Calculated properties

Crystal; Space group; Case; Functional; Result; lab value
LiHg2AlSe4; I-4; +3% biaxial strain in the (110) plane, other dimensions held; PBEsol; computed lowest direct band-gap energy E_dir 0.724 eV; -
Al2AsSb; Pmn21; -; HSE06; computed lowest direct band-gap energy E_dir 1.510 eV; -
Pb7STe6; R-3m; -; CAM-B3LYP; computed lowest direct band-gap energy E_dir 3.227 eV; -
CdBiO2I; I4mm; -; HSE06; "computed lowest direct band-gap energy E_dir 2.725 eV; median energy of optical transitions 6.577 eV"; CdBiO2I (alloy, I4/mmm): band gap = 2.52 eV (nanostructure, optical absorption edge)
RbLiGa2S4; I-4; +3% biaxial strain in the (100) plane, other dimensions held; DD-RSH-CAM; computed lowest direct band-gap energy E_dir 4.196 eV; -
BaSr3Te4; Pm-3m; -; r²SCANh; computed lowest direct band-gap energy E_dir 2.579 eV; -
RbAgHfF6; P312; -; HSE06; "computed lowest direct band-gap energy E_dir 5.421 eV; shear modulus (VRH average) 7.38 GPa; VRH Young's modulus 19.64 GPa; elastic stiffness c11 39.13 GPa; elastic stiffness c12 25.65 GPa; elastic stiffness c13 12.46 GPa"; -
AgSeO3; P21/m; -; LDA; computed lowest direct band-gap energy E_dir 0.793 eV; -
MgMoN2; P63/mmc; +2% uniaxial strain along [0001]; RS-DDH; computed lowest direct band-gap energy E_dir 2.275 eV; -
MgO; P42/mnm; -0.5% uniaxial strain along [110]; r2SCAN; computed lowest direct band-gap energy E_dir 4.189 eV; unstrained MgO (magnesia, Fm-3m): band gap = 7.8 eV
K2ZrBr5I; I4mm; -; r2SCAN; computed lowest direct band-gap energy E_dir 2.677 eV; -
Mg2AsH; R-3m; on the lattice of Mg2PH; HSE12; computed lowest direct band-gap energy E_dir 3.561 eV; -